When the (110) facet of BiNbO4 (space group Cmc2_1) (11.3 Å film) is calculated with HSE, the calculated direct gap E_g,dir is 3.960 eV. When BiNbO4 (P-1) is measured, the optical gap is 3.36 eV (at an unstated temperature, by diffuse reflectance, on a polycrystal).

When the (110) facet of SrCaSi (space group F-43m) (10.4 Å film) is calculated with evGW0@r2SCAN, the calculated direct gap E_g,dir is 1.481 eV.

When the (11-20) facet of ordered Mg0.4Zn0.6S0.8Te0.2 (space group R3m) (3.9 Å film) is calculated with HSE, the calculated direct gap E_g,dir is 3.541 eV.

We ran HSE12 on the (100) facet of MgHg2S3 (space group Cmc2_1) (6.1 Å film) and found that its calculated direct gap E_g,dir is 3.396 eV.

When ScZrTaO6 (space group P4_2nm) is calculated with r²SCAN, the calculated direct gap E_g,dir is 3.931 eV.

We ran HSE on the (11-20) surface of TiSiC2 (space group P3m1) (8.1 Å film) and found that its calculated direct gap E_g,dir is 1.850 eV.

When the (110) facet of ordered Sc0.5In0.25Al0.25N (space group P4mm) (11.1 Å film) is calculated with r²SCAN, the calculated direct gap E_g,dir is 1.251 eV.

We ran AM05 on the (010) surface of Cd4HgS4Se (space group Cm) (4.2 Å film) and found that its calculated direct gap E_g,dir is 2.195 eV.

We ran sX-LDA on the (001) surface of Rb2MoO2S2 (space group C2/c) (8.4 Å film) and found that its calculated direct gap E_g,dir is 3.132 eV.

When FrSeO2F (space group P2_1/m) is calculated with sX-LDA, the calculated direct gap E_g,dir is 5.086 eV.

We ran optB88-vdW on the (11-20) facet of HgGe2S2 (space group R-3m) (5.4 Å film) and found that its calculated direct gap E_g,dir is 0.983 eV.

We ran HISS+SOC on Y2OBr2 (space group C2/m) and found that its calculated direct gap E_g,dir is 0.572 eV.

When the (100) surface of BeCd3S4 (space group I-42m) (8.4 Å film) is calculated with HSEsol, the calculated direct gap E_g,dir is 1.598 eV.

When the (110) facet of SrHN (space group I4mm) (10.6 Å film) is calculated with rMGGAC, the calculated direct gap E_g,dir is 1.451 eV.

We ran GGA-PBEsol on the (001) facet of MgB2C2 (space group Pnnm) (9.7 Å film) and found that its calculated direct gap E_g,dir is 1.300 eV.

When the (010) facet of Ga2Al2NP3 (space group Cm) (3.7 Å film) is calculated with HSE, the calculated direct gap E_g,dir is 3.309 eV.

When the (001) surface of PbBiO2F (space group P21/m) (14.4 Å film) is calculated with DFT-LDA, the calculated direct gap E_g,dir is 2.418 eV.

When the (001) facet of KGaH2 (space group Cmcm) (13.5 Å film) is calculated with HISS, the calculated direct gap E_g,dir is 0.558 eV.

We ran HSEsol on the (100) surface of Ag5F4Br (space group I4/m) (3.9 Å film) and found that its calculated direct gap E_g,dir is 2.786 eV.

We ran r²SCAN on Mg2NF (space group I41/amd) and found that its calculated direct gap E_g,dir is 3.009 eV.

When Mg6SSe5 (space group C2/m) is calculated with HSE, the calculated direct gap E_g,dir is 2.886 eV and the directionally averaged hole effective mass (harmonic mean) is 0.390 m_e.

We ran HISS+SOC on a (100)-oriented slab of SrTiN2 (about 10 Å thick) and found that its calculated direct gap E_g,dir is 3.035 eV.

When the (11-20) facet of ordered Mg0.2Cd0.8Te (space group R3m) (4.6 Å film) is calculated with HISS, the calculated direct gap E_g,dir is 3.178 eV.

We ran HISS on the (001) facet of ordered K0.5Li0.5CuCl2 (space group I222) (4.0 Å film) and found that its calculated direct gap E_g,dir is 5.027 eV.